DFT results

r2SCAN+D3(BJ) predicts that monoclinic Br3Cl3Cs2Ge2 (Cm) has a calculated smallest valence-to-conduction band gap at the same k-point of 0.968 eV.
DFT (r2SCAN) predicts that NbTi3Si2Ge2 (Pmmm) (+2% uniaxial strain along [001]) has a D(E) averaged from about 0.2 eV below to about 0.2 eV above EF of 0.560 states/eV per atom, a strain energy of 2.958 meV per atom and a longitudinal stress in uniaxial tension (+) or compression (−) of 2.754 GPa.
DFT (PBEsol) gives orthorhombic KO6Ti2Y (Amm2) (keeping the KLaTi2O6 lattice) a calculated bandgap of 2.22 eV.
DFT (PBEsol) predicts that orthorhombic GeHfNiSi (Pmn2_1) (-2.4% biaxial strain parallel to (010)) has a maximum distance from Ni to its first-shell neighbors of 2.572 angstrom and a strain component in the direction normal to (010) of 2.290 %.
r2SCAN+rVV10 predicts that baddeleyite (O2Zr) (remark: doubtful: it includes the strain energy of another functional's geometry) has a formation energy of -3.86 eV atom⁻¹. Experiment gives it a formation enthalpy of -1094.3 kJ/mol (monoclinic, 298 K).
DFT (PBE) predicts that MnSO4 (Cmcm) (-0.75% biaxial strain in the (100) plane) has a hole effective mass mh* harmonically averaged over directions of 1.263 m0, a largest local magnetic moment (spin contribution) of 4.542 μB, a strain energy of 0.633 meV per atom and an avg. in-plane stress (+ = tension) of -0.675 GPa. As measured, unstrained MnSO4 (orthorhombic, Cmcm) has an ordered moment of 4.8 μB (for Mn, 4.2 K).
DFT (r2SCAN) predicts that monoclinic GeIn4O8 (C2/m) has a calculated smallest valence-to-conduction band gap at the same k-point of 1.923 eV.
PET-OMAD-S (machine-learned potential) predicts that hexagonal N3Ta2W (P-6) (remark: without LO-TO splitting) has a highest phonon wavenumber at q = 0 (without LO–TO splitting) of 702 cm-1.
DFT (r2SCAN) predicts that TmHg (Pm-3m) has a magnetization M of 0.75 μB/atom.
PET-OMAD-S (machine-learned potential) gives AlPO4 (P63mc) (-1.2% biaxial strain in the (0001) plane) a V/N of 17.6 Å^3/atom. In experiments on unstrained AlPO4 (P3121), the volume is 12.86 Å³/atom (diffraction).
DFT (PBE) gives monoclinic MoSe5Te3W3 (Pm) ([010], [001] shear strain component = +5.4%) (remark: doubtful) an electron effective mass of 0.53 m0.
MS2 gives trigonal GaN4Y3 (P3m1) (16 GPa) a V/N of 14.3 Å^3/atom.